Simulation summary

Experiment gives unstrained CrSi2 (P6422) a highest zone-centre phonon of 456 cm⁻¹ (single crystal, 295 K, circularly polarised Raman). Calculations on CrSi2 (Fddd) (+1% biaxial strain in the (001) plane) with HSE06 hybrid DFT (remark: without LO-TO splitting) yield a top zone-centre optical mode of 526 cm^-1. With r2SCAN meta-GGA, we obtain for NaTl3Br4 (Cmmm, no. 65) (remark: without LO-TO splitting) a top zone-centre optical mode of 114 cm^-1. With r2SCAN meta-GGA, we obtain for TiFeCoAl (F-43m) (remark: without LO-TO splitting) a top zone-centre optical mode of 366 cm^-1. With GGA-PBEsol, we obtain for BaCaAg2Te2F2 (P4mm, no. 99) (at 3 GPa) (remark: without LO-TO splitting) a top zone-centre optical mode of 267 cm^-1. With SevenNet-0 (machine-learned potential), we obtain for Sc2ZrO (P63/mmc, no. 194) (remark: doubtful: it relaxed to a cell whose proportions differ from the given one's by over 8%; without LO-TO splitting) a top zone-centre optical mode of 291 cm^-1. With HSE12, we obtain for ThCr2Si2-type SrCo2Si2 ((001) biaxial strain, ε = +1%) (remark: without LO-TO splitting) a top zone-centre optical mode of 401 cm^-1. Calculations on Ba2IrO4 (I4/mmm) (+1% biaxial strain in the (110) plane) with GGA-PBEsol (remark: without LO-TO splitting) yield a top zone-centre optical mode of 589 cm^-1. Calculations on LiTlTiF6 (P312, no. 149) with GGA-PBEsol (remark: without LO-TO splitting) yield a top zone-centre optical mode of 583 cm^-1. Calculations on CsSrCO3F (P-6m2) (+0.75% biaxial strain in the (11-20) plane) with r2SCAN+D3(BJ)-ATM (remark: without LO-TO splitting) yield a top zone-centre optical mode of 1450 cm^-1. Calculations on LiFeHf2O6 (R3, no. 146) (at the lattice parameters of LiFeTi2O6) with HSE06 hybrid DFT (remark: without LO-TO splitting) yield a top zone-centre optical mode of 805 cm^-1. With SevenNet-l3i5 (machine-learned potential), we obtain for In3GaPSb3 (Pm, no. 6) (applied [001]–[010] shear of +3%) (remark: without LO-TO splitting) a top zone-centre optical mode of 295 cm^-1. With GGA-PBEsol, we obtain for Cu3Ag (I4/mmm, no. 139) (at the lattice parameters of Cu3In) (remark: without LO-TO splitting) a top zone-centre optical mode of 199 cm^-1. As measured, unstrained SrO (Fm-3m) has a highest zone-centre phonon of 224.2 cm⁻¹ (TO mode). Calculations on rock-salt strontium monoxide (under uniaxial strain of -2.4% in the [111] direction) with GGA-PBEsol (remark: without LO-TO splitting) yield a top zone-centre optical mode of 214 cm^-1. Experimentally, unstrained SiC (3C (zinc blende), F-43m) has a highest zone-centre phonon of 797.5 cm⁻¹ (292 K, FTIR reflectance). Calculations on 33R-SiC (R3m) (+3% biaxial strain in the (0001) plane) with r2SCAN meta-GGA (remark: without LO-TO splitting) yield a top zone-centre optical mode of 940 cm^-1. With GGA-PBEsol, we obtain for titanium orthosilicate (TiSiO4) (Pnc2, no. 30) (remark: without LO-TO splitting) a top zone-centre optical mode of 853 cm^-1. Calculations on α-plumbous oxide (under uniaxial strain of -0.8% in the [100] direction) with rVV10 (remark: without LO-TO splitting) yield a top zone-centre optical mode of 388 cm^-1. With GGA-PBEsol, we obtain for Ti5MoCo4 (P4/mmm, no. 123) ((110) biaxial strain, ε = +1.5%) (remark: without LO-TO splitting) a top zone-centre optical mode of 327 cm^-1. Calculations on In3GaBi4 (I-42m) with GGA-PBEsol (remark: without LO-TO splitting) yield a top zone-centre optical mode of 172 cm^-1. Calculations on Hg2ZnSe3 (P3m1, no. 156) with CHGNet 0.3.0 (machine-learned potential) (remark: without LO-TO splitting) yield a top zone-centre optical mode of 164 cm^-1. Calculations on Os2Se5 (C2/m, no. 12) with HSE06 hybrid DFT (remark: without LO-TO splitting) yield a top zone-centre optical mode of 402 cm^-1. With r2SCAN+D3(BJ)-ATM, we obtain for Cs4BeSb2 (R-3m, no. 166) (remark: without LO-TO splitting) a top zone-centre optical mode of 715 cm^-1. Calculations on CdRuF6 (R-3) with GGA-PBEsol (remark: without LO-TO splitting) yield a top zone-centre optical mode of 605 cm^-1. In the lab, unstrained MoS2 (P63/mmc) shows a highest zone-centre phonon of 470 cm⁻¹ (300 K, infrared reflectivity). Calculations on 3R-moly disulfide (under uniaxial strain of -1% in the [1-100] direction) with GFN1-xTB (tight binding) (remark: doubtful: it relaxed to a cell whose proportions differ from the given one's by over 8%; without LO-TO splitting) yield a top zone-centre optical mode of 405 cm^-1. With GGA-PBEsol, we obtain for RbAuS (P-6m2) (remark: without LO-TO splitting) a top zone-centre optical mode of 134 cm^-1. Calculations on AlBP2 (R3m, no. 160) with PET-OMat-S (machine-learned potential) (remark: without LO-TO splitting) yield a top zone-centre optical mode of 704 cm^-1. Calculations on Ti4N3 (Cmmm) (-1.5% uniaxial strain along [010]) with r2SCAN meta-GGA (remark: without LO-TO splitting) yield a top zone-centre optical mode of 635 cm^-1. With GFN1-xTB (tight binding), we obtain for Sn3Si2Ge (Imm2, no. 44) ((001) biaxial strain, ε = -1%) (remark: without LO-TO splitting) a top zone-centre optical mode of 398 cm^-1. Experimentally, HgTe (zinc blende, F-43m) has a highest zone-centre phonon of 116 cm⁻¹ (film, 1.5 K, resonant Raman scattering). Calculations on mercury(II) telluride (HgTe) (P42/mnm, no. 136) with LDA+U+SOC (remark: without LO-TO splitting) yield a top zone-centre optical mode of 148 cm^-1. Calculations on Sr2BeN2 (I4/mmm, no. 139) with r2SCAN meta-GGA (remark: without LO-TO splitting) yield a top zone-centre optical mode of 1210 cm^-1. Calculations on A15 Ta3Au (under uniaxial strain of +0.5% in the [001] direction) with r2SCAN meta-GGA (remark: without LO-TO splitting) yield a top zone-centre optical mode of 224 cm^-1. With MACE-MPA-0 (machine-learned potential), we obtain for RbInSe (Cmcm, no. 63) (under uniaxial strain of +2% in the [010] direction) (remark: without LO-TO splitting) a top zone-centre optical mode of 161 cm^-1. With MACE-MPA-0 (machine-learned potential), we obtain for Rb2AgBr3Cl (Amm2, no. 38) (remark: without LO-TO splitting) a top zone-centre optical mode of 228 cm^-1.